DFT results

[HSE06@PBE] PbZrO3 (lead zirconium oxide) [#221]: calculated lowest direct bandgap = 3.494 eV
[DFT-PBE] FeCr2S4 (iron chromium sulfide) [#227], 5 GPa: electronic density of states near the Fermi level (within about 0.4 eV) = 0.473 states/eV per atom, spin polarization near the Fermi level = 80.83 %, maximum site-projected spin moment = 2.860 Bohr magnetons [measured: FeCr2S4 (Fd-3m) at ambient pressure: ordered moment 4.2 μB (powder, for Fe, neutron diffraction)]
[DFT-PBE] CuO (copper oxide) [#131], (001) in-plane biaxial strain of -4.5%: electronic density of states near the Fermi level (within about 0.2 eV) = 0.599 states/eV per atom, Fermi velocity averaged over the Fermi surface = 2.768 10⁵ m/s
[SCAN] RbLi2Sb (rubidium lithium antimonide) [#225]: ΔEf = -0.50 eV atom⁻¹